Formula & Symmetry & Case & Theory & Remark & Result & lab value \\
\hline
CdHgZn2S4 & P3m1 & - & Stillinger-Weber (force field) & - & volume 22.2 Å^3/atom & - \\
MnFeC2O6 & R-3 & - & LDA+U & - & largest local spin magnetic moment μ_spin 4.657 Bohr magnetons & - \\
Sn₂CuAu & P-3m1 & - & DFT (PBEsol) & - & heat of formation -0.16 eV/atom & - \\
Ni₃PtSi₄ & Cmc2₁ & ε = +1.6% along [010], all other strain components zero & DFT (PBE) & - & mean distance to the closest neighbouring atom 2.332 Å; minimum first-shell coordination distance d_min of Ni 2.315 Å; maximum distance from Ni to its first-shell neighbors 2.837 Å & - \\
PbInS & R-3m & P = 2 GPa & DFT-LDA & - & DOS within ~0.2 eV of E_F 0.499 states/eV per atom & - \\
ZnMgSiO₄ & C2/m & -1% strain applied along the [010] axis & r2SCAN meta-GGA & - & unit-cell parameter a 10.35 Å; length of lattice vector b 5.884 Å; unit cell dimension c 4.811 Å; D_calc 4.123 g/cm3; mean distance to the closest neighbouring atom 1.768 Å; minimum first-shell coordination distance d_min of O 1.616 Å & - \\
neodymium antimonide & I4/mmm & - & DFT (PBEsol) & - & DOS within ~0.4 eV of E_F 2.777 states/eV per atom; largest local spin magnetic moment μ_spin 3.004 Bohr magnetons & NdSb (phase not stated): ordered moment = 2.99 μB (for Nd, 4.2 K) \\
hafnium germanate & P-4m2 & - & GW (G0W0 from LDA) & - & theoretical direct band gap 2.097 eV & - \\
AlGa₂P₂As & P3m1 & - & PET-OMAD-S (machine-learned potential) & - & volume 21.0 Å^3/atom & - \\
TlPd₂Li & I4/mmm & - & DFT (PBE) & - & volume 16.6 Å^3/atom & - \\
hcp iridium & - & (11-20) in-plane biaxial strain of -1.5% & WC & - & DOS within ~0.2 eV of E_F 1.186 states/eV per atom & - \\
FeHfGe & P-62m & - & PET-MAD-S 1.6 (machine-learned potential) & - & volume 14.9 Å^3/atom & - \\
TlAgSe₂ & I-4m2 & - & DFT (PBEsol) & without LO-TO splitting & highest optical phonon frequency at Γ 174 cm-1 & - \\
TaSiCSn & Pmm2 & - & r2SCAN meta-GGA & - & DOS within ~0.2 eV of E_F 0.572 states/eV per atom & - \\
magnesium orthosilicate & P-3m1 & - & rigid-ion Morse (force field) & - & lowest zone-center optical phonon frequency (negative if imaginary) 110.8 cm-1 & - \\
TiZrBa₂O₆ & Fm-3m & - & r2SCAN meta-GGA & doubtful: it includes the strain energy of another functional's geometry & energy relative to the P4/mmm phase -12.07 meV/atom & - \\
silicon & - & nanosheet & DFT (PBEsol) & - & mean 2D Young's modulus 70.27 N/m & - \\
LiScF₄ & R-3m & - & PET-MAD-S 1.6+D3(BJ) (machine-learned potential) & - & volume 10.8 Å^3/atom & - \\
Ti₃Ta₄C₇ & Cm & - & DFT (PBEsol) & - & DOS within ~0.4 eV of E_F 0.297 states/eV per atom & - \\
PtBrCl & Cc & (010) biaxial strain, ε_∥ = +1.5%, ε_⊥ = 0 & DFT-LDA & - & theoretical direct band gap 0.764 eV & - \\
AlGa₂P₂Sb & Imm2 & (001) in-plane biaxial strain of -1.5% & DFT (PBEsol) & - & hole conductivity effective mass (directional harmonic mean) 0.189 m_0; strain energy E_s 3.775 meV/atom; mean biaxial stress (tension positive) -1.799 GPa & - \\
TiSc₂ZnO₆ & R3 & - & MACE-MPA-0 (machine-learned potential) & - & elastic stiffness constant C44 47.97 GPa; VRH Poisson's ratio 0.277; isotropic aggregate V_P 6.572 km s⁻¹; v_t (polycrystal) 3.650 km s⁻¹; Debye temperature derived from elastic moduli 537.4 K & - \\
SiGe & P3m1 & - & GW (G0W0 from PBE) & doubtful: the k-points may have missed a band edge, or a crossing of bands & theoretical VBM–CBM gap 0.78 eV & Si0.5Ge0.5 (alloy, amorphous): optical gap = 1.45 eV (film, hydrogenated a-Si,Ge:H, about 50 at.% Ge, glow discharge, Tauc plot) \\
Ga₄PAsSb₂ & Pm & -1.2% strain applied along the [100] axis & r2SCAN meta-GGA & - & strain energy E_s 0.903 meV/atom; uniaxial normal stress (compression negative) -0.900 GPa & - \\
cadmium pyroantimonate & C2/m & - & DFT (PBEsol) & - & CBM effective mass 0.22 m_0 & - \\
Ba2TiVS6 & P-3m1 & - & r2SCAN meta-GGA & doubtful & DOS within ~0.2 eV of E_F 0.235 states/eV per atom; near-E_F spin polarization 46.07 % & - \\
KAg2PS4 & I-42m & at 4 GPa & DFT (PBEsol) & - & volume 20.1 Å^3/atom & KAg2PS4 (I-42m) at ambient pressure: volume = 22.56 Å³/atom (diffraction) \\
Li6SiWTe8 & P-42m & -0.8% biaxial strain in the (001) plane & DFT (PBE) & - & theoretical VBM–CBM gap 0.00 eV & - \\
TiHfS₄ & P-4m2 & - & DFT (PBEsol) & - & heat of formation -1.18 eV/atom & - \\
Fe2PtPd3Ni2 & Amm2 & +1.2% uniaxial strain along [010] & PET-OMat-S (machine-learned potential) & - & strain energy E_s 0.827 meV/atom; uniaxial normal stress (compression negative) 1.607 GPa & - \\
HZO & P-4m2 & (001) biaxial strain, ε_∥ = +2.4%, ε_⊥ = 0 & BLYP & - & theoretical VBM–CBM gap 3.86 eV & - \\
Bi₃AlSc₂ & P-6m2 & - & r2SCAN meta-GGA & doubtful: it includes the strain energy of another functional's geometry & heat of formation -0.37 eV/atom & - \\